Computed values

magnesium metaniobate (MgNb2O6) in C2/m, at the lattice parameters of MgV2O6; DFT-HSE06; theoretical band gap: 5.52 eV; vs measured: unstrained MgNb2O6 (Pbcn): optical gap 4.2 eV (single crystal, 15 K, optical absorption edge)
orthorhombic digallium triselenide; DFT-HSE06; theoretical band gap: 1.60 eV; vs measured: Ga2Se3 (phase not stated): band gap 1.9 eV
SrCa4CdSe6 in C2/m; DFT (LDA); theoretical band gap: 1.71 eV
In3BN2P2 in P3m1; AM05; theoretical band gap: 0.00 eV